DFT results

We ran rev-vdW-DF2 on trigonal Ti₂SnPtS₈ (P3m1) ((0001)-plane biaxial strain: -0.8%) and found that its atomic volume is 19.9 Å³/atom. We ran r²SCAN+rVV10 on monoclinic CoTeCl (P2₁/m) and found that its computed energy gap is 0.93 eV. We ran DFT-LDA on monoclinic Si₂H₂Cl₄ (P2₁/c) and found that its electron effective mass is 1.62 m0. When triclinic Cu₂ZnGeS₃Te (P1) (pressure: 2 GPa) is calculated with HSE06 hybrid DFT, the longest Cu–neighbour distance in the first coordination sphere is 2.573 Å and the relative volume change is -2.756 %. We ran GGA-PBEsol on hexagonal CaMnPH (P6₃mc) (remark: not the ground state) and found that its volumetric mass density is 3.320 g/cm^3, its mean NN distance is 2.015 Å, its cell parameter a is 3.814 Å, its c-axis lattice parameter is 10.09 Å and its average first-shell bond length around the Mn site is 1.716 Å. We ran PET-OMAD-S (machine-learned potential) on trigonal Pb₅SnS₃Te₃ (P3m1) (+2.4% strain applied along the [0001] axis) and found that its atomic volume is 29.1 Å³/atom. We ran HSE06 hybrid DFT on monoclinic HfMoZr₄N₆ (Pm) (+2.4% strain applied along the [001] axis) and found that its atomic volume is 11.6 Å³/atom. We ran PBEsol+DMFT on tetragonal LaNi₂Sb₂ (I4/mmm) and found that its maximum long-time d-shell magnetic moment in the paramagnetic phase is 0.018 Bohr magnetons, its maximum short-time (τ = 0) d-shell moment is 0.921 Bohr magnetons and its quasi-particle mass in units of the bare band mass is 1.161. When orthorhombic ZrTiFe₂Ir₂Ga₂ (I222) is calculated with MS2 (remark: doubtful: it includes the strain energy of another functional's geometry), the energy difference ΔE with respect to the P-4m2 arrangement having 100% dissimilar-atom pairs is 103.3 meV/atom. When triclinic Zn₂As₂O₇ (P-1) is calculated with GGA-PBEsol, the atomic volume is 12.0 Å³/atom. When Zn2As2O7 (C2/c) is measured, the volume is 12.13 Å³/atom (240 K, diffraction). We ran r2SCAN meta-GGA on tetragonal SrMg₆Al₂ (P4/mmm) ((001)-plane biaxial strain: +0.75%) and found that its cell parameter a is 4.647 Å, its c-axis lattice parameter is 10.17 Å, its volumetric mass density is 2.174 g/cm^3, its mean NN distance is 2.936 Å, its shortest Sr nearest-neighbour distance is 3.534 Å and its longest Sr–neighbour distance in the first coordination sphere is 3.739 Å. We ran PBEsol+DMFT on rhombohedral SrPdSb₂O₆ (R3) and found that its maximum long-time d-shell magnetic moment in the paramagnetic phase is 0.017 Bohr magnetons and its maximum short-time (τ = 0) d-shell moment is 1.112 Bohr magnetons. When cubic Cs₂ScRuO₆ (Fm-3m) is calculated with GGA-PBEsol, the ν_H is 0.292, the longitudinal wave speed c_L in a polycrystal is 5.948 km s⁻¹, the isotropic aggregate V_S is 3.226 km s⁻¹ and the Θ_D (elastic) is 449.0 K. When Al2SnO5 (Pnnm) is calculated with HSE06 hybrid DFT, the atomic volume is 12.5 Å³/atom. When rhombohedral Pb₂Se₃ (R-3m) is calculated with vdW-DF3-opt1, the density of states within about 0.2 eV of the Fermi energy is 0.605 states/eV per atom. We ran B3LYP on orthorhombic C₅H₁₂Cl₂N₂Pd (P2₁2₁2₁) (pressure: 1.5 GPa) and found that its computed lowest direct bandgap is 4.111 eV.